Calculated properties

shandite-type Co3Sn2S2
functional: LDA
volume: 15 Å³ per atom
measured: volume = 15.54 Å³/atom (diffraction)

LaBiFe2O6 [P4/mmm]
functional: r2SCAN
net magnetic moment: 0.8 μB per atom

orthorhombic Zn-Al compound ZnAl [Cmmm]
functional: PBE+SOC
density of states within about 0.2 eV of the Fermi level: 0.368 states/eV per atom
mean Fermi velocity: 13.43 10⁵ m/s

Cs2CuO2 [I4/mmm]
functional: PBEsol
density: 4.788 g/cm³
mean distance to the nearest neighbour: 2.236 Å
lattice constant a: 4.289 Å
lattice constant c: 13.62 Å
mean distance from the Cu site to its 2 nearest neighbours: 1.727 Å
measured: a = 3.977, c = 14.559 Å (diffraction)